DFT results

crystal	space group	case	functional	result	expt.
moschelite (mercury(I) iodide)	-	-	LDA	lowest optical phonon frequency at Γ (imaginary shown as negative) 25.88 cm^-1	-
HfCrN2	Pmm2	-	PET-OMat-S (machine-learned potential)	lowest optical phonon frequency at Γ (imaginary shown as negative) 195.4 cm^-1	-
antiperovskite InLa₃N	-	-	optB88-vdW	lowest optical phonon frequency at Γ (imaginary shown as negative) 79.74 cm^-1	-
orthorhombic ZnCdO₂	Pmc2₁	+2.25% biaxial strain in the (010) plane, other dimensions held	PET-OMat-S (machine-learned potential)	lowest optical phonon frequency at Γ (imaginary shown as negative) 61.14 cm^-1	-
TaAlN2	P-3m1	-	PBE	lowest optical phonon frequency at Γ (imaginary shown as negative) 191.9 cm^-1	-
trigonal WHfN₂	P3̄m1	-	PBEsol	lowest optical phonon frequency at Γ (imaginary shown as negative) 135.7 cm^-1	-
tetragonal Sc₃Ge₂N₃O₄	I4̄m2	-	SevenNet-0 (machine-learned potential)	lowest optical phonon frequency at Γ (imaginary shown as negative) -265.1 cm^-1	-
tetragonal Pd₂BaCTe	P4mm	-	PET-MAD-S 1.6 (machine-learned potential)	lowest optical phonon frequency at Γ (imaginary shown as negative) 63.36 cm^-1	-
tetragonal LiNa₄Br₅	I4/mmm	+1% uniaxial strain along [001], other dimensions held	PBE	lowest optical phonon frequency at Γ (imaginary shown as negative) -102.2 cm^-1; mean high-frequency relative permittivity 2.904	-
wurtzite cadmium selenide	P6₃mc	-	r²SCAN	lowest optical phonon frequency at Γ (imaginary shown as negative) 33.94 cm^-1	-
petedunnite (CaZnSi2O6)	C2/c	-	r²SCAN	lowest optical phonon frequency at Γ (imaginary shown as negative) 107.3 cm^-1; mean high-frequency relative permittivity 3.057; direction-averaged n(0) 1.748	refractive index 1.72 (powder, at 589 nm, middle principal value, optical microscopy)
orthorhombic In₄P₂AsSb	Amm2	-	GFN1-xTB (tight binding)	lowest optical phonon frequency at Γ (imaginary shown as negative) -29.06 cm^-1	-